Calculated properties

1. C15 LaNi2: PET-OMAD-S (machine-learned potential) polycrystalline longitudinal sound velocity 4.057 km s⁻¹, speed of sound (shear waves, polycrystal) 1.766 km s⁻¹, Debye temperature from elastic constants 236.8 K
2. ordered AlP0.75As0.25 [P-4m2]: r2SCAN electron band mass 0.31 m_e
3. Mo [Im-3m], +3% uniaxial strain along [111]: PBEsol DOS near EF (about ±0.2 eV) 0.618 states/eV per atom, mean Fermi speed 8.087 10⁵ m/s, Drude plasma energy ħω_p averaged over directions 8.716 eV, ab-plane unscreened plasma frequency 8.686 eV, free-carrier plasma energy in the c direction 8.777 eV, mean ρ0 × λ over crystal directions 5.950 10⁻¹⁶ Ω m² [measured: Mo (Im-3m): product of resistivity and mean free path 6.2 10⁻¹⁶ Ω m² (film, 295 K, by Fuchs' model, Fuchs-Sondheimer fit of resistivity against thickness); unstrained Mo (Im-3m): plasma energy 7.46 eV (by Drude fit to optical constants), plasma energy 7.2 eV (295 K, Drude fit)]
4. tetragonal LaC2 [I4/mmm], +2.4% biaxial strain in the (001) plane: r2SCAN mean atomic volume 17.9 Å³ per atom [measured: unstrained LaC2 (I4/mmm): volume 16.95 Å³/atom (diffraction)]